Calculated properties

formula, symmetry, case, functional, remark, result, experimental value
cubic ZrO2, -, at 3 GPa, PBE, -, atomic volume 11.1 Å^3/atom, ZrO2 (Fm-3m) at ambient pressure: volume = 11.34 Å³/atom (diffraction)
SrHfCO, No. 160, -, PBEsol, -, calculated E_g 0.74 eV, -
SrPdO2, No. 123, -, MACE-MPA-0 (machine-learned potential), -, atomic volume 14.7 Å^3/atom, -
ZrSi5C2Ge4, No. 6, -, PBEsol, -, average distance from the Zr site to its 6 nearest neighbors 2.828 Å, -
LuCuSn, No. 186, -1.6% biaxial strain in the (10-10) plane, vdW-DF-C09, -, average DOS within approximately ±0.2 eV of the Fermi level 0.163 states/eV per atom; E(ε) − E(0) 5.970 meV per atom; avg. in-plane stress (+ = tension) -2.959 GPa, -
Cu3AsSe4, No. 121, at 6 GPa, LDA, -, average DOS within approximately ±0.2 eV of the Fermi level 0.238 states/eV per atom, -
Ge2Ga2Se5, P-3m1, -, LDA, -, average DOS within approximately ±0.2 eV of the Fermi level 0.221 states/eV per atom, -
C15 CaAl2, -, +1% biaxial strain in the (001) plane, LDA, -, average DOS within approximately ±0.2 eV of the Fermi level 0.467 states/eV per atom; E(ε) − E(0) 1.856 meV per atom; avg. in-plane stress (+ = tension) 1.414 GPa, -
Ba2AgSb, No. 225, -1% biaxial strain in the (110) plane, PBE+D3(BJ), doubtful: the gap is so narrow that the bands may be crossed or inverted, calculated min. direct gap 0.525 eV, -
CTi2O6, C222, -, PBE0, -, calculated E_g 5.48 eV, -
Al3B5N4As4, No. 8, -, PBE, -, D_calc 3.567 g/cm3; mean NN distance 1.770 Å; a-axis length 13.88 Å; b lattice parameter 2.675 Å; length of lattice vector c 12.40 Å; lattice angle β of the conventional cell 97.27 degrees, -
SnC2O6, C2, -, HSE06@PBE, -, calculated E_g 4.63 eV, -
Sn3SSe5, No. 156, +2% biaxial strain in the (0001) plane, PBE+D3(BJ), -, E(ε) − E(0) 6.725 meV per atom; avg. in-plane stress (+ = tension) 2.085 GPa, -
Sn2Ge5Si5, P3m1, "+3% uniaxial strain along [11-20], other dimensions held", TASK, -, calculated E_g 0.00 eV, -
W3Se5S, -, sheet, revPBE, doubtful, ionization energy 4.99 eV, -
siderite (FeCO3), -, spins alternating (10-10) planes, PBEsol, -, net magnetization 0.00 μB/atom, -
Hg2STe, No. 156, on the lattice of Cd2STe, PBEsol, doubtful, G_Hill 8.11 GPa; modulus of elasticity (Hill average) 23.16 GPa; elastic stiffness constant C11 66.78 GPa; elastic stiffness constant C12 48.17 GPa; elastic stiffness constant C13 39.89 GPa; elastic stiffness constant C33 87.44 GPa, -
MgZn4O5, No. 8, "+1% biaxial strain in the (100) plane, other dimensions held", PBEsol, -, E(ε) − E(0) 2.058 meV per atom; avg. in-plane stress (+ = tension) 3.057 GPa, -
AsSbSeTe2, -, "sheet, +6% biaxial strain in its plane", MACE-MPA-0 (machine-learned potential), -, E(ε) − E(0) 44.43 meV per atom; mean normal membrane stress (tension positive) 3.611 N/m, -
SnSiO4, No. 216, -, PBE, -, electron effective mass 0.47 m₀, -
GeGa3SbS7, No. 156, -, PET-OMat-S (machine-learned potential), doubtful: it includes the strain energy of another functional's geometry, heat of formation -0.38 eV atom⁻¹, -
Si6C5Ge, No. 156, -, rev-vdW-DF2, -, calculated E_g 0.00 eV, -
GeSb2S4, No. 119, at 4 GPa, WC, -, atomic volume 21.7 Å^3/atom, -
FeCo3Ni, No. 160, -, PET-OMat-S (machine-learned potential), -, compression modulus 171 GPa, -